Calculated properties

Crystal	Space group	System	Method	Remark	Result	measured
Ru2NiAl2	I4mm	-	HISS	-	density of states within about 0.4 eV of the Fermi energy 0.568 states/eV per atom	-
In4NP2Sb	P-4m2	-	HSE06 hybrid DFT	-	lowest optical phonon frequency at Γ (imaginary shown as negative) 40.43 cm⁻¹	-
BaSiN2	Cmce	-	HSE06 hybrid DFT	-	formation enthalpy -1.2 eV per atom	-
Te	R-3	-	WC	doubtful: it relaxed to a cell whose proportions differ from the given one's by over 8%	volume 34 Å3/atom	Te (P3121): volume 33.94 Å³/atom (diffraction)
Lu2SiSe	R-3m	-	optB88-vdW	-	formation enthalpy -1.3 eV per atom	-
Hg3BeS2Se2	Fmm2	(001) biaxial strain, ε = +2%	DFT (PBEsol)	without LO-TO splitting	highest optical phonon frequency at Γ 518 cm⁻¹	-
BaSrZnSeO6	F-43m	-	HSE06 hybrid DFT	-	mass per unit volume 6.389 g/cm3; mean distance to the closest neighbouring atom 2.031 angstrom; lattice constant a 7.850 angstrom; average distance from Ba to its 12 nearest neighbors 2.780 angstrom; average distance from Sr to its 12 nearest neighbors 2.780 angstrom	-
TiIrMgAl	F-43m	on the lattice of TiIrZnAl	r2SCAN meta-GGA	-	mean distance to the closest neighbouring atom 2.650 angstrom; average of the 8 shortest interatomic distances from the Mg site 2.650 angstrom	-
Au	R-3m	-	r2SCAN meta-GGA	doubtful	E − E_fcc -0.15 meV per atom	-
AlTaMoC	P63mc	-	DFT-LDA	-	volume 13 Å3/atom	-
ordered KYSe0.5S1.5	Cm	-	PET-OMat-S (machine-learned potential)	-	volume 27 Å3/atom	-
MnBaGe	P4/nmm	(100) biaxial strain, ε = -2%	r2SCAN meta-GGA	doubtful: this method may have relaxed the cell to another structure than the given one	volume 31 Å3/atom	unstrained MnBaGe (P4/nmm): volume 26.93 Å³/atom (diffraction)